Computed values

Within DFT-r2SCAN, a (010)-oriented surface of Pb₃Se₂Te (space group C2/c, No. 15) (19.8 Å thick film) is found to have a computed energy gap of 0.61 eV. Within DFT-PBE, a (110)-oriented surface of AlZnMn₂ (space group P4/mmm, No. 123) (7.7 Å thick film) (remark: doubtful: it includes the strain energy of another functional's geometry) is found to have a γ_surf of 1.78 J m⁻². AlInGa2P3As (space group Pm) was studied in GFN1-xTB (tight binding), where its θ_D from elastic constants equals 327.8 K. A neutral missing chlorine atom in B1 LiCl (32 atoms/cell) was studied in DFT-PBEsol, where its mean radial shift ⟨Δr⟩ of the defect's first neighbours (negative if inward) equals -0.028 angstrom and its displacement d_max of the most displaced host atom equals 0.028 angstrom. Within MACE-MPA-0+D3(BJ) (machine-learned potential), a neutral missing molybdenum atom (site 3 of 4) in Mo₄SSe₇ (space group Cm, No. 8) (24-atom cell, μ_i = μ_i(pure element)) is found to have an energy of formation of 4.07 eV. face-centered cubic Ni was studied in WC, where its DOS within ~0.4 eV of E_F equals 1.461 states/eV per atom, its degree of spin polarisation around E_F equals -70.36 % and its largest atomic spin magnetic moment equals 0.700 μ_B. When Ni (Fm-3m) is measured, the ordered moment is 0.6 μB (fcc, for Ni, 0 K, neutron diffraction). A (010)-oriented surface of MoWTaTi (space group Cmm2, No. 35) (6.8 Å thick film) was studied in DFT-PBE, where its work function equals 4.42 eV. Within DFT (LDA), CGe4Si7 (space group Cm) is found to have a DOS within ~0.4 eV of E_F of 0.093 states/eV per atom. A (110)-oriented surface of NbTiSi₄ (space group F222, No. 22) (6.2 Å thick film) was studied in DFT-PBE, where its work function equals 3.97 eV. A sheet of CoC2N2S2 (space group C2/m) (1 layer) was studied in HSEsol, where its computed energy gap equals 1.78 eV. Experiment gives bulk CoC2N2S2 (C2/m) a band gap of 3.2 eV (powder, diffuse reflectance). Within PET-MAD-S 1.6+D3(BJ) (machine-learned potential), a two-dimensional structure of In₂SeS (space group R3m, No. 160) (2 monolayers) is found to have an energy of cleavage of 0.32 J m⁻². A (010)-oriented surface of NbTaAsP (space group Imm2, No. 44) (6.8 Å thick film) was studied in DFT-PBE (remark: doubtful: it includes the strain energy of another functional's geometry), where its γ_surf equals 2.41 J m⁻². RbCsCl₂ (space group P4/mmm, No. 123) was studied in DFT-PBE, where its computed energy gap equals 5.10 eV. Within DFT (LDA), the neutral cesium self-interstitial in CsB₃C₅ (space group Amm2, No. 38) (36 atoms/cell) is found to have a DOS within ~0.4 eV of E_F of 0.149 states/eV per atom. Within DFT-r2SCAN, a (112̄0)-oriented surface of ferroelectric NbLiO₃ (5.2 Å thick film) is found to have a conduction band minimum below the vacuum level of 3.34 eV. Experimentally, NbLiO3 (R3c) has an electron affinity of 1.5 eV. Within DFT-PBE, a (010)-oriented surface of Ga (space group Cmce, No. 64) (15.5 Å thick film) (remark: doubtful) is found to have a DOS within ~0.2 eV of E_F of 0.502 states/eV per atom. Within DFT-r2SCAN, Cu substituting for Mg in MgCdSSe (space group P3m1) (1 in 9) (remark: doubtful: it includes the strain energy of another functional's geometry) is found to have a ΔE_sub of 3.43 eV. Within DFT-PBE, Sc₂BiTiO₆ (space group R3, No. 146) is found to have a magnetic moment per atom of 0.10 μ_B/atom. Within revTPSS, RbKS3 (space group Cmc21) is found to have a conduction-band effective mass of 0.64 m_0. Within Stillinger-Weber (force field), a (010)-oriented surface of HgCd₅S₆ (space group Cm, No. 8) (12.6 Å thick film) is found to have a γ_surf of 0.92 J m⁻². A neutral missing selenium atom (next to 3 Fe and 3 Mn) in FeMn₂SSe₂ (space group P3m1, No. 156) (24 atoms/cell) was studied in TPSS, where its DOS within ~0.4 eV of E_F equals 0.657 states/eV per atom, its degree of spin polarisation around E_F equals -4.30 %, its total spin magnetic moment of the cell equals 39.48 μ_B and its largest atomic spin magnetic moment equals 3.896 μ_B. Within DFT-r2SCAN, rutile (TiO₂) is found to have a computed energy gap of 2.23 eV. When it is measured, the band gap is 3.0 eV (rutile, direct). A (010)-oriented surface of Al₂GaP₂As (space group Imm2, No. 44) (5.9 Å thick film) was studied in DFT-PBEsol, where its computed direct band gap equals 0.565 eV. Neutral antisite phosphorus on the indium sublattice in GaInPSb (space group Pmm2, No. 25) (32-atom supercell, -1.6% in-plane biaxial strain, (001)-oriented in the ordered crystal's frame, pure-element reservoirs) was studied in SevenNet-0 (machine-learned potential), where its energy of formation equals 0.90 eV.